| Compound | Space group | Case | Theory | Volume [Å³/atom] | expt. |
|---|---|---|---|---|---|
| PtNi7Si4 | P-3m1 | at 5 GPa | PBE | 11.2 | - |
| GeBi2S4 | R-3m | - | rev-vdW-DF2 | 23.3 | - |
| ZrNiSi2 | Pmc21 | +1% biaxial strain in the (100) plane | MACE-MPA-0 (machine-learned potential) | 15.1 | - |
| cubic Cs2YAgCl6 | Fm-3m | -2% isotropic strain within the (001) plane | PET-OMAD-S (machine-learned potential) | 28.9 | - |
| trigonal Cd3S2Se | P3m1 | -1% isotropic strain within the (0001) plane | PBE | 27.0 | - |
| cubic ordered Cd0.5Hg0.5Ni2O4 | F-43m | - | CHGNet 0.3.0 (machine-learned potential) | 11.7 | - |
| orthorhombic Mg2Cd3ZnTe6 | C222 | under uniaxial strain of +1% in the [100] direction | r2SCAN | 33.6 | - |
| orthorhombic AlPS4 | I222 | +1.6% isotropic strain within the (001) plane | rev-vdW-DF2 | 24.4 | unstrained AlPS4 (P222): volume 23.99 Å³/atom (diffraction) |